Simulation summary

1. Sc4Al3N7 (R-3m), 43% unlike-species pairs, R-3m ordering: PBEsol atomic volume 10.0 Å^3/atom
2. PbSiGe2 (Pmm2), [100] axis strained uniaxially by +1.5%: PET-OMAD-S (machine-learned potential) atomic volume 26.2 Å^3/atom
3. Pb2NCl (R-3m), external pressure of 2 GPa: SevenNet-0 (machine-learned potential) atomic volume 22.4 Å^3/atom
4. BaPdZnAs2 (C2/m): PET-OMAD-S (machine-learned potential) atomic volume 21.6 Å^3/atom
5. NbZrTiN3 (P3m1): PBEsol atomic volume 10.5 Å^3/atom
6. AuFeSe2 (R3m): MACE-MPA-0 (machine-learned potential) atomic volume 23.9 Å^3/atom
7. GeSi11 (R3): PET-OMat-S (machine-learned potential) atomic volume 20.6 Å^3/atom
8. W4Se5Te3 (Cm): PET-OMAD-S+D3(BJ) (machine-learned potential) atomic volume 20.4 Å^3/atom
9. Pb2SbVO6 (Pmm2): PBEsol atomic volume 13.2 Å^3/atom
10. KTaO3 (R3m): r²SCAN atomic volume 12.7 Å^3/atom [expt.: KTaO3 (Pm-3m): volume = 12.69 Å³/atom (298 K, diffraction)]
11. TlPbI3 (Pm-3m), external pressure of 6 GPa: rVV10 atomic volume 40.7 Å^3/atom [expt.: TlPbI3 (Cmcm) at ambient pressure: volume = 40.81 Å³/atom (diffraction)]
12. BaAl2HfO6 (P4/mmm): LDA atomic volume 10.1 Å^3/atom
13. InAl2N3 (Cm): PET-MAD-S 1.6 (machine-learned potential) atomic volume 12.0 Å^3/atom
14. GaAl2Bi3 (P3m1): r²SCAN+D3(BJ) atomic volume 31.9 Å^3/atom
15. B2 MgAg (Pm-3m): PW91 atomic volume 18.6 Å^3/atom [expt.: volume = 18.00 Å³/atom (diffraction)]
16. fcc Ir (Fm-3m): r²SCAN atomic volume 14.2 Å^3/atom [expt.: volume = 14.15 Å³/atom (diffraction)]
17. Ga3AlN4 (Cm), -1.5% uniaxial strain along [001]: SevenNet-0 (machine-learned potential) atomic volume 11.4 Å^3/atom
18. TiSi2C3 (P3m1): MACE-MPA-0 (machine-learned potential) atomic volume 11.4 Å^3/atom
19. HfTi3Si4 (Pmmm), -1% biaxial strain in the (001) plane: PBE atomic volume 15.2 Å^3/atom
20. VSnS4 (Cmmm), external pressure of 1.5 GPa: PBEsol atomic volume 19.8 Å^3/atom
21. ScGaN2 (P4/mmm), under biaxial strain of +3% in the (001) plane: PET-OMat-S (machine-learned potential) atomic volume 11.2 Å^3/atom
22. Y2ScInN4 (P4mm): PET-OMAD-S (machine-learned potential) atomic volume 13.2 Å^3/atom
23. W3MoS8 (P-6m2), [0001] axis strained uniaxially by +1.2%: PBE+D3(BJ) atomic volume 17.6 Å^3/atom
24. AlB2P2Sb (P3m1), external pressure of 10 GPa: PBE atomic volume 15.7 Å^3/atom
25. Ce2Li3Ag (R-3m): MACE-MPA-0 (machine-learned potential) atomic volume 22.3 Å^3/atom
26. TiSi2O6 (C222): SevenNet-0 (machine-learned potential) atomic volume 16.0 Å^3/atom
27. ZrW2N3 (I4/mmm): PBE atomic volume 10.8 Å^3/atom
28. Hg5SeTe4 (R3m): r²SCAN atomic volume 34.4 Å^3/atom
29. CoNi3Sn4 (R3): PBEsol atomic volume 15.6 Å^3/atom
30. CuSiP2 (I-42d): PET-OMat-S (machine-learned potential) atomic volume 18.0 Å^3/atom
31. Cu2AuGa (Fm-3m): PBEsol atomic volume 13.7 Å^3/atom
32. HgBr (P6_3mc): r²SCAN+D3(BJ) (remark: doubtful) atomic volume 31.3 Å^3/atom [expt.: HgBr (I4/mmm): volume = 30.00 Å³/atom (diffraction)]